Computed values

r2SCAN gives rocksalt InAs in Fm-3m, No. 225 a volume of 22.9 A^3/atom. As measured, InAs (F-43m) has a volume of 27.79 Å³/atom (diffraction).
PBEsol gives the Fe-Co-Pd-Ni compound Fe4CoPdNi2 in Amm2, No. 38 a volume of 11.5 A^3/atom.
LDA predicts that Si2GeSn in P3m1 (-3% biaxial strain in the (0001) plane) has a volume of 22.0 A^3/atom.
PBEsol predicts that the calcium oxide CaO has a volume of 13.6 A^3/atom. Experimentally, CaO (Fm-3m) has a volume of 13.95 Å³/atom (298 K, diffraction).
PBE gives the yttrium silver oxide YAgO2 in P63/mmc, No. 194 (+3.6% biaxial strain in the (0001) plane) a volume of 17.7 A^3/atom.
MACE-MPA-0 (machine-learned potential) gives the Au-Cu-Sn compound AuCuSn8 in C222, No. 21 (-1% uniaxial strain along [100]) a volume of 25.4 A^3/atom.
PET-OMAD-S (machine-learned potential) predicts that the scandium indium gallium nitride Sc2InGaN4 in P3m1, No. 156 has a volume of 13.8 A^3/atom.
vdW-DF-C09 gives CdO in Fm-3m a volume of 12.8 A^3/atom. In experiments on it, the volume is 12.94 Å³/atom (diffraction).
LDA gives Ni (at 4.5 GPa) a volume of 9.8 A^3/atom. Experiment gives Ni (Fm-3m) at ambient pressure a volume of 10.94 Å³/atom (diffraction).
r2SCAN predicts that KMgScN2 in P-4m2 has a volume of 19.2 A^3/atom.
PBE predicts that Hf3TiCN3 in P4mm has a volume of 11.5 A^3/atom.
rVV10 gives the hafnium platinum telluride HfPtTe4 in P2/m, No. 10 a volume of 29.7 A^3/atom.